DFT results

Calculations on Ba2MoWO6 (Fm-3m) with PET-OMat-S (machine-learned potential) yield a transverse wave speed c_T in a polycrystalline solid of 2.422 km s⁻¹ and a Debye temperature Θ_D from the average sound velocity of 332.6 K. Calculations on a (0 1 0)-oriented Ga3NPSb surface (Cm) (t_film = 7.5 Å) with HISS (remark: doubtful: it includes the strain energy of another functional's geometry) yield a γ_surf of 0.46 J m-2. With r²SCAN+SOC, we obtain for the (110) surface of Pt5In2 (Cccm) (11.9 Å film) a density of electronic states g(E) within roughly 0.2 eV on either side of the Fermi level of 0.536 states/eV per atom. With HSE12s, we obtain for ErPd2Si2 (I4/mmm) a computed VBM–CBM gap of 0.00 eV. With DFT-HSE06, we obtain for Cd4S3Se (Cm) an a-axis length of 15.54 Å, a cell parameter along the b axis of 4.216 Å, a unit-cell parameter c of 7.302 Å, a ρ of 4.912 g/cm³, a mean NN distance of 2.564 Å and an interaxial angle β in the conventional cell of 118.0 degrees. With DFT-r2SCAN, we obtain for a neutral C monovacancy (VC) (site 2 of 5) in NbW3MoC5 (P3m1) (40-atom supercell, referenced to the pure elements) a defect formation enthalpy ΔH_f of 2.49 eV. Calculations on substitutional Al on the In site (AlIn) (site 2 of 2) in In3GaAs4 (Pmm2) (1-in-12 replacement) with DFT-HSE06 yield a computed max. energy gap near E_F of 0.622 eV and a computed energy gap between occupied and unoccupied states of 0.622 eV. Experiment gives undoped In3GaAs4 (alloy, F-43m) a band gap of 0.57 eV (13 K, photoluminescence). With r²SCAN-L, we obtain for Y5S6 (C2/m) (remark: doubtful: it includes the strain energy of another functional's geometry) a formation energy per atom of -2.30 eV per atom. Calculations on La2BiS (R-3m) with HISS yield a density of electronic states g(E) within roughly 0.4 eV on either side of the Fermi level of 0.364 states/eV per atom. With PET-OMAD-S (machine-learned potential), we obtain for Ti3SiC (Pnma) a formation energy per atom of -0.89 eV per atom. Calculations on a neutral Ga antisite on the Ba site (GaBa) in Ba2Pt4Ga3Sb (C222) (30-atom supercell, referenced to the pure elements) with rMS-RPBEl (remark: doubtful: it includes the strain energy of another functional's geometry) yield a defect formation enthalpy ΔH_f of 2.99 eV. Calculations on a neutral Sc antisite on the Si site (ScSi) (next to 6 Sc and 3 Zr) in ScZrSi (P-62m) (27-atom supercell, referenced to the pure elements) with DFT-r2SCAN yield a defect formation enthalpy ΔH_f of 3.73 eV. Calculations on CmCdO2 (P4/mmm) with DFT-HSE06 (remark: doubtful: the cell and its end members may not have kept one structure) yield a mixing energy relative to CmO and CdO in the Fm-3m structure of -45.80 meV atom⁻¹. Calculations on Bi4AlGa3O12 (P2) with SevenNet-0 (machine-learned potential) yield a formation energy per atom of -1.72 eV per atom. Calculations on a (1 0 0)-oriented AgIBr2 surface (C2/m) (t_film = 11.0 Å) with rMGGAC yield an ionization potential of 6.10 eV. With DFT-HSE06, we obtain for a (0 0 1)-oriented LaAuS2 surface (Pmma) (t_film = 17.3 Å) a γ_surf of 0.26 J m-2. Calculations on a (1 0 0)-oriented Y4SiAs2Se surface (I-4m2) (t_film = 5.7 Å) with r²SCAN+D3(BJ) yield a work function φ of 3.82 eV. With SevenNet-0 (machine-learned potential), we obtain for a neutral N monovacancy (VN) in Hf5TaC4N2 (P-3m1) (36-atom supercell, referenced to the pure elements) a defect formation enthalpy ΔH_f of 3.24 eV. With DFT-r2SCAN, we obtain for substitutional Pb on the As site (PbAs) in Sc5Co2As (Fmmm) (1-in-4 replacement) a density of electronic states g(E) within roughly 0.4 eV on either side of the Fermi level of 0.940 states/eV per atom. With DFT-HSE06, we obtain for CuNiCo6Al4 (I4/mmm) (remark: doubtful: the cell isn't fully relaxed) a computed VBM–CBM gap of 0.00 eV. Calculations on Zr4NiGa (P4/mcc) with HSE12s yield an average volume per atom of 19.4 Å³/atom. With HSE12, we obtain for NbPt4Pd2 (C2/m) a density of electronic states g(E) within roughly 0.2 eV on either side of the Fermi level of 0.506 states/eV per atom. Calculations on the (110) surface of TiIrCoAl (P4mm) (8.5 Å film) with DFT-r2SCAN yield a density of electronic states g(E) within roughly 0.2 eV on either side of the Fermi level of 0.357 states/eV per atom. With DFT-r2SCAN, we obtain for a (0 1 0)-oriented Pd5NiGeSi2 surface (Amm2) (t_film = 11.3 Å) a work function φ of 4.68 eV. Calculations on a neutral Co monovacancy (VCo) (site 2 of 7) in Co7Ni2AgCu2 (Cm) (36-atom supercell, referenced to the pure elements) with SevenNet-0 (machine-learned potential) yield a defect formation enthalpy ΔH_f of 0.90 eV. Calculations on W substituting for Al in MnAl (Pm-3m) (25% W) with WC yield a density of electronic states g(E) within roughly 0.4 eV on either side of the Fermi level of 0.800 states/eV per atom, a spin polarization ratio near the Fermi energy of -77.48 %, a total spin moment per cell of 4.993 μ_B and a maximum spin magnetic moment on a single atom of 1.295 μ_B. Calculations on VMo2Mn3 (P4/mmm) with SevenNet-l3i5 (machine-learned potential) yield an average volume per atom of 12.7 Å³/atom. With TASK, we obtain for substitutional I on the Se site (ISe) (site 3 of 4) in NbWS2Se2 (P3m1) (1-in-16 replacement) (remark: doubtful: the cells may differ in a second way, such as a distortion that only some of them made, so their differences needn't come from the stated change) a density of electronic states g(E) within roughly 0.4 eV on either side of the Fermi level of 0.291 states/eV per atom. With DFT (LDA), we obtain for Ca6Zn5Sn (Immm) a formation energy per atom of -0.29 eV per atom. With r²SCAN+SOC, we obtain for a neutral Au antisite on the Ca site (AuCa) in CaAuAl (Pnma) (24-atom supercell, referenced to the pure elements) (remark: doubtful: it includes the strain energy of another functional's geometry) a defect formation enthalpy ΔH_f of 1.59 eV. With DFT (LDA), we obtain for AgCu2AsSe4 (Fmm2) a density of electronic states g(E) within roughly 0.4 eV on either side of the Fermi level of 0.311 states/eV per atom. With N12, we obtain for substitutional I on the Te site (ITe) in Na5CuO2Te (P4/mmm) (1-in-4 replacement) (remark: doubtful: it includes the strain energy of another functional's geometry) a substitution energy E_sub of 0.42 eV.